Relaxed structures from a DFT study of vanadium (V, which isn't a vacancy) on Ga's site in GaP (F-43m)

They can include metastable forms and reference structures, such as a clean host or a free molecule. Learned potentials proposed many of the starting structures, and made any amorphous part.

A periodic cell (Ga26P27V, charge -4), relaxed in DD-RSH-CAM:
54
Lattice="-8.178 0 8.178 0 8.178 8.178 -8.178 8.178 0" pbc="T T T"
Ga -5.488 8.167 2.704
P -4.104 4.073 4.076
P -6.828 6.801 4.072
P -9.546 9.538 4.064
Ga -8.175 8.179 5.435
Ga -10.916 10.87 5.446
Ga -5.475 5.445 5.454
Ga -2.707 8.159 5.461
P -6.817 4.072 6.805
P -9.544 6.831 6.819
P -4.082 6.793 6.812
P -12.308 9.535 6.81
P -6.803 9.556 6.794
P -9.558 12.263 6.799
Ga -5.522 13.638 8.122
V -8.194 0.061 8.162
Ga -8.185 5.43 8.172
Ga -10.93 8.179 8.179
Ga -5.446 8.17 8.159
Ga -13.669 10.884 8.241
Ga -8.19 10.899 8.168
Ga -10.853 13.638 8.215
P -9.551 4.071 9.54
P -12.297 6.8 9.525
P -6.824 6.831 9.528
P -15.005 9.492 9.54
P -4.069 9.531 9.529
P -9.569 9.555 9.549
P -12.278 12.278 9.531
P -6.823 12.265 9.532
P -9.456 15.025 9.456
Ga -10.91 5.445 10.876
Ga -5.461 5.441 10.894
Ga -8.2 8.172 10.906
Ga -16.302 10.883 10.876
Ga -10.925 10.909 10.923
Ga -5.469 10.869 10.882
Ga -8.226 13.635 10.855
Ga -10.854 16.271 10.855
P -14.998 12.281 12.248
P -9.55 6.794 12.263
P -12.272 9.513 12.262
P -6.827 9.538 12.274
P -9.549 12.283 12.275
P -12.273 15.012 12.264
Ga -13.62 10.908 13.604
Ga -8.24 10.883 13.642
Ga -10.907 13.616 13.634
Ga -16.328 13.634 13.66
Ga -13.698 16.272 13.665
P -9.551 9.5 14.972
P -12.268 12.275 14.994
P -15.097 15.024 15.06
Ga -10.882 10.879 16.288

A periodic cell (Ga26P27V, charge -4, net moment 4 μB), relaxed in DD-RSH-CAM:
54
Lattice="-8.178 0 8.178 0 8.178 8.178 -8.178 8.178 0" pbc="T T T"
Ga -2.742 5.438 2.712
P -4.092 4.074 4.076
P -6.82 6.812 4.074
P -9.536 9.539 4.07
Ga -5.462 5.437 5.447
Ga -8.166 8.162 5.443
Ga -10.918 10.866 5.452
P -6.823 4.089 6.811
P -9.551 6.814 6.809
P -4.084 6.813 6.798
P -12.308 9.541 6.815
P -6.811 9.558 6.801
P -9.555 12.259 6.805
V -8.16 0.084 8.146
Ga -8.183 5.428 8.174
Ga -10.939 8.155 8.17
Ga -5.453 8.16 8.154
Ga -13.66 10.891 8.22
Ga -8.187 10.88 8.169
Ga -10.883 13.633 8.193
P -9.555 4.075 9.542
P -12.292 6.805 9.527
P -6.825 6.82 9.534
P -9.565 9.537 9.546
P -4.081 9.542 9.52
P -12.272 12.281 9.523
P -6.826 12.262 9.534
P -9.517 14.997 9.502
P -14.962 9.553 9.592
Ga -13.639 8.183 10.893
Ga -8.187 8.155 10.915
Ga -16.317 10.881 10.887
Ga -10.94 10.894 10.915
Ga -5.47 10.872 10.892
Ga -13.643 13.61 10.904
Ga -8.215 13.633 10.869
Ga -10.877 16.316 10.863
P -9.551 6.798 12.27
P -12.273 9.529 12.258
P -6.832 9.542 12.287
P -15.009 12.273 12.258
P -9.547 12.274 12.257
P -12.27 15.003 12.252
Ga -10.908 8.182 13.619
Ga -13.617 10.896 13.603
Ga -8.231 10.895 13.643
Ga -16.332 13.621 13.64
Ga -10.926 13.608 13.627
Ga -13.674 16.292 13.654
P -9.603 9.553 14.937
P -12.273 12.267 14.999
P -15.03 14.956 15.009
Ga -10.895 10.881 16.303
Ga -13.66 13.624 16.313

A periodic cell (Ga26P27V, charge -3, net moment 5 μB), relaxed in DD-RSH-CAM:
54
Lattice="-8.178 0 8.178 0 8.178 8.178 -8.178 8.178 0" pbc="T T T"
P -4.084 4.101 4.084
P -6.809 6.821 4.08
P -9.54 9.548 4.088
Ga -8.163 8.175 5.449
Ga -5.46 5.456 5.463
Ga -10.911 10.9 5.464
P -6.819 4.085 6.819
P -9.541 6.818 6.816
P -4.074 6.825 6.807
P -12.288 9.545 6.819
P -6.813 9.559 6.816
P -9.548 12.284 6.815
V -8.126 0.029 8.138
Ga -8.175 5.437 8.181
Ga -10.922 8.17 8.179
Ga -5.445 8.176 8.167
Ga -13.653 10.893 8.224
Ga -8.174 10.915 8.176
Ga -10.885 13.655 8.209
P -9.543 4.074 9.547
P -12.282 6.818 9.541
P -6.817 6.823 9.543
P -9.545 9.547 9.543
P -4.082 9.548 9.541
P -12.265 12.273 9.532
P -6.816 12.287 9.548
P -9.53 15.016 9.528
P -14.978 9.552 9.582
Ga -10.899 5.458 10.894
Ga -13.64 8.207 10.892
Ga -8.178 8.171 10.918
Ga -16.315 10.886 10.896
Ga -10.926 10.901 10.919
Ga -5.462 10.903 10.904
Ga -13.636 13.614 10.91
Ga -8.213 13.658 10.885
Ga -10.883 16.33 10.886
P -9.541 6.813 12.28
P -12.264 9.535 12.269
P -6.819 9.545 12.286
P -15 12.265 12.263
P -9.537 12.268 12.265
P -12.262 14.996 12.26
Ga -10.887 8.209 13.641
Ga -13.614 10.905 13.618
Ga -16.321 13.636 13.635
Ga -10.914 13.612 13.634
Ga -13.647 16.31 13.646
Ga -8.222 10.893 13.652
P -9.571 9.55 14.98
P -12.259 12.26 15.006
P -14.982 14.944 14.982
Ga -10.889 10.884 16.318
Ga -13.634 13.638 16.324

A periodic cell (Ga26P27V, charge -3, net moment 3 μB), relaxed in DD-RSH-CAM:
54
Lattice="-8.178 0 8.178 0 8.178 8.178 -8.178 8.178 0" pbc="T T T"
P -4.093 4.098 4.093
P -6.823 6.807 4.074
P -9.539 9.55 4.069
Ga -8.175 8.176 5.436
Ga -5.463 5.457 5.46
Ga -10.906 10.885 5.452
P -6.816 4.087 6.815
P -9.539 6.83 6.816
P -4.074 6.807 6.82
P -12.286 9.54 6.822
P -6.807 9.55 6.808
P -9.545 12.268 6.807
V -8.175 0.104 8.2
Ga -8.18 5.444 8.181
Ga -10.914 8.173 8.191
Ga -5.434 8.177 8.174
Ga -13.641 10.905 8.219
Ga -8.18 10.905 8.178
Ga -10.873 13.629 8.211
P -9.539 4.088 9.541
P -12.287 6.807 9.537
P -6.812 6.831 9.54
P -4.066 9.549 9.54
P -9.548 9.556 9.548
P -12.267 12.277 9.54
P -6.81 12.272 9.544
P -9.507 14.979 9.505
P -14.934 9.576 9.595
Ga -10.899 5.452 10.895
Ga -13.638 8.185 10.9
Ga -8.191 8.174 10.914
Ga -16.315 10.902 10.885
Ga -10.918 10.907 10.925
Ga -5.453 10.889 10.902
Ga -13.627 13.618 10.902
Ga -8.215 13.632 10.872
Ga -10.866 16.305 10.868
P -9.538 6.805 12.281
P -12.265 9.53 12.272
P -6.819 9.544 12.281
P -14.992 12.276 12.261
P -9.539 12.277 12.274
P -12.266 15.009 12.27
Ga -10.891 8.186 13.636
Ga -13.611 10.906 13.613
Ga -8.22 10.898 13.642
Ga -10.902 13.614 13.63
Ga -16.323 13.629 13.656
Ga -13.668 16.305 13.663
P -9.575 9.558 14.943
P -12.258 12.273 14.998
P -15.042 14.991 15.031
Ga -10.873 10.894 16.311
Ga -13.666 13.634 16.318

A periodic cell (Ga26P27V, charge -2, net moment 2 μB), relaxed in DD-RSH-CAM:
54
Lattice="-8.178 0 8.178 0 8.178 8.178 -8.178 8.178 0" pbc="T T T"
Ga -2.719 5.438 2.724
P -4.089 4.078 4.093
P -6.806 6.808 4.084
P -9.54 9.536 4.084
Ga -8.17 8.168 5.444
Ga -2.743 8.17 5.43
Ga -5.455 5.441 5.461
Ga -10.897 10.888 5.458
P -6.813 4.075 6.819
P -9.542 6.82 6.815
P -4.079 6.807 6.815
P -12.274 9.537 6.815
P -6.803 9.54 6.809
P -9.535 12.268 6.821
V -8.212 0.149 8.146
Ga -8.176 5.444 8.176
Ga -10.914 8.17 8.186
Ga -5.442 8.165 8.175
Ga -13.624 10.894 8.21
Ga -8.174 10.891 8.18
Ga -10.877 13.636 8.204
P -9.532 4.08 9.542
P -12.271 6.806 9.549
P -6.814 6.816 9.547
P -4.078 9.535 9.541
P -12.26 12.279 9.539
P -6.815 12.267 9.542
P -9.505 14.998 9.514
P -9.546 9.542 9.551
P -14.931 9.564 9.605
Ga -13.616 8.182 10.917
Ga -8.181 8.17 10.916
Ga -16.326 10.895 10.911
Ga -10.91 10.903 10.916
Ga -5.453 10.884 10.9
Ga -13.622 13.623 10.911
Ga -8.196 13.638 10.882
Ga -10.874 16.315 10.878
P -9.538 6.803 12.273
P -12.268 9.537 12.268
P -6.81 9.538 12.277
P -14.996 12.282 12.272
P -9.535 12.288 12.257
P -12.264 15.012 12.27
Ga -13.619 10.906 13.623
Ga -8.199 10.91 13.611
Ga -10.907 13.622 13.627
Ga -16.328 13.636 13.658
Ga -13.656 16.315 13.66
P -9.646 9.617 14.886
P -12.275 12.287 15
P -15.019 14.999 15.031
Ga -10.919 10.911 16.337
Ga -13.652 13.637 16.338

A periodic cell (Ga26P27V, net moment 2 μB), relaxed in HSE06:
54
Lattice="-8.178 0 8.178 0 8.178 8.178 -8.178 8.178 0" pbc="T T T"
Ga -2.719 2.724 0.004
Ga -5.437 5.442 0.004
Ga -2.734 0.017 2.729
Ga -5.458 2.735 2.724
Ga -8.178 5.443 2.743
Ga -2.731 5.458 2.727
P -4.086 4.086 4.091
P -6.816 6.823 4.089
P -9.541 9.543 4.091
Ga -5.449 0.018 5.446
Ga -5.452 5.456 5.446
Ga -8.178 2.724 5.461
Ga -8.181 8.18 5.454
Ga -10.899 10.908 5.457
P -6.813 4.096 6.812
P -9.543 6.81 6.813
P -4.091 6.818 6.81
P -12.263 9.543 6.816
P -6.809 9.539 6.813
P -9.538 12.273 6.82
Ga -5.459 2.726 8.172
Ga -2.744 5.446 8.174
Ga -8.18 5.45 8.178
Ga -10.901 8.18 8.177
Ga -5.452 8.176 8.18
Ga -8.18 10.898 8.175
V -8.171 16.28 8.185
P -9.545 4.095 9.546
P -12.267 6.823 9.541
P -6.815 6.81 9.542
P -15.003 9.542 9.53
P -9.542 9.541 9.546
P -4.096 9.547 9.542
P -12.276 12.258 9.538
P -6.824 12.268 9.536
P -9.569 14.969 9.567
Ga -8.182 2.726 10.898
Ga -5.451 5.453 10.905
Ga -13.63 8.194 10.905
Ga -8.178 8.176 10.904
Ga -10.908 10.905 10.906
P -9.545 6.819 12.268
P -12.266 9.544 12.27
P -6.818 9.546 12.262
P -14.996 12.259 12.258
P -9.539 12.255 12.276
P -12.266 15.002 12.269
Ga -8.181 5.445 13.615
Ga -10.902 8.194 13.634
Ga -13.63 10.907 13.628
Ga -10.906 13.627 13.629
P -9.526 9.537 15.011
P -12.258 12.256 14.997
P -14.965 14.969 14.968
